Simulation summary

According to PBE0+SOC, CdIn2S4 (space group I-42m) (+3% shear, axes [001] and [100]) has a calculated band gap of 3.0 eV. Experiment gives unstrained CdIn2S4 (spinel, Fd-3m) a band gap of 2.2 eV (298 K, indirect).
According to PBE0, SrRu2O6 (space group P-31m) (-3% biaxial strain in the (0001) plane) (remark: doubtful) has a calculated smallest direct gap of 1.109 eV. Measurements on unstrained SrRu2O6 (P-31m) find a band gap of 0.4 eV (single crystal, 10 K, Ru L3 RIXS).
According to LAK, Sc3Cu2Zn (space group P4/mmm) has a density of states within about 0.2 eV of the Fermi level of 0.588 states/eV per atom.
According to PBEsol, fergusonite LuNbO4 (+1% (001) biaxial strain) has a volume of 12 Å³ per atom.
At the r2SCAN+D3(BJ) level, Bi2Sb2S3Se3 (space group R3m) shows a formation energy of -0.4 eV per atom.
According to r2SCAN, RbKAlF5 (space group Pmmm) (+4.5% shear strain between [010] and [100]) has a mean distance to the nearest neighbour of 2.054 Å, a shortest distance from Al to its first shell of neighbours of 1.788 Å and a longest distance from Al to its first shell of neighbours of 1.860 Å.
According to HSE06, L12 VPt3 (remark: doubtful) has a magnetic moment of 0.3 μB per atom. As measured, it has a saturation moment per atom of 0.025 μB (4.2 K, high-field magnetization to 150 kOe).
At the PBEsol level, Sc6Co3InGa2 (space group Cmmm) shows a volume of 17 Å³ per atom.
According to SevenNet-0 (machine-learned potential), Ba4SiGeO8 (space group Pmn2_1) has a volume of 17 Å³ per atom.
At the MACE-MPA-0 (machine-learned potential) level, BaIrNiAu (space group R3m) shows a formation energy of -0.1 eV per atom.
According to HSE06, Li7TaO6 (space group R3) (+1.2% strain applied along the [0001] axis) has a calculated smallest direct gap of 6.320 eV.
At the r2SCAN level, CsPdBr3 (space group C2/m) (+4.5% (100) biaxial strain) shows a volume of 39 Å³ per atom.
According to PET-OMat-S (machine-learned potential), PbSi2CGe2 (space group P3m1) (+3% (11-20) biaxial strain) has a volume of 22 Å³ per atom.
According to PBEsol, KRbAl2Si2 (space group P4mm) has a volume of 25 Å³ per atom.
At the rVV10 level, WMoN (space group P2/m) shows a density of states within about 0.2 eV of the Fermi level of 0.565 states/eV per atom.
At the PBEsol level, LaRhNiGa2 (space group I-4m2) (remark: without LO-TO splitting) shows a highest zone-center phonon of 265 cm⁻¹.
At the PET-OMAD-S (machine-learned potential) level, MgPt2Si2 (space group C2/m) shows a formation energy of -0.7 eV per atom.
At the r2SCAN+D3(BJ) level, ScBiAs2Se4Te2 (space group Cm) shows a mean distance from As to its 3 nearest neighbours of 2.677 Å and a mean distance from Bi to its 3 nearest neighbours of 2.817 Å.
According to r2SCAN+rVV10, Y2AlInBr8 (space group P-1) has a formation energy of -1.7 eV per atom.
At the PBEsol level, Cd2GeO4 (space group I-42m) shows an elastic constant C13 of 63.28 GPa, an elastic constant C33 of 63.02 GPa, an elastic constant C44 of 21.35 GPa, a Poisson's ratio (Hill average) of 0.389, a longitudinal speed of sound in a polycrystal of 4.144 km/s and a transverse speed of sound in a polycrystal of 1.764 km/s.
According to HSE06, CdSc3Ag2 (space group P4/mmm) has a bulk modulus of 78 GPa.
At the RS-DDH level, Ag3InGa2O6 (space group C2/m) shows a calculated band gap of 2.1 eV.
At the PET-MAD-S 1.6 (machine-learned potential) level, moissanite-6H (SiC) (+0.5% (10-10) biaxial strain) shows an energy relative to the unstrained cell of 0.807 meV/atom and a mean in-plane stress, positive in tension of 2.484 GPa.
At the HSEsol+SOC level, Sr2MgAlIn2 (space group Cm) (+1.5% strain applied along the [010] axis) shows a volume of 28 Å³ per atom.
At the PET-MAD-S 1.6 (machine-learned potential) level, Hg6Se5Te (space group P3m1) shows a volume of 31 Å³ per atom.
At the evGW0@PBEsol level, Ag3AlGa2O6 (space group C2/m) shows a calculated smallest direct gap of 2.424 eV.
According to r2SCAN, stannite Cu2CoSiS4 (remark: not the ground state) has a volume of 18 Å³ per atom. As measured, it has a volume of 17.87 Å³/atom (diffraction).
According to PBEsol, SbGa4PAs4 (space group R3m) (at 2 GPa) has a density of states within about 0.2 eV of the Fermi level of 0.341 states/eV per atom.
According to r2SCAN, TiPdNiGa (space group F-43m) (lattice parameters set to TiPdNiAl values) (remark: without LO-TO splitting) has a highest zone-center phonon of 227 cm⁻¹.
At the MS0 level, Pt2Cd (space group P-3m1) (on the lattice of Pt2Ag) shows a density of states within about 0.2 eV of the Fermi level of 0.468 states/eV per atom and a mean Fermi velocity of 7.150 10⁵ m/s.
At the optB88-vdW level, MgZn2Se3 (space group Cmc2_1) (remark: doubtful: it includes the strain energy of another functional's geometry) shows a formation energy of -0.9 eV per atom.
According to HSE06, CsKIn2Pb2 (space group P4mm) (+1.12% shear, axes [100] and [001]) has an energy relative to the unstrained cell of 0.047 meV/atom and a shear stress of 0.046 GPa.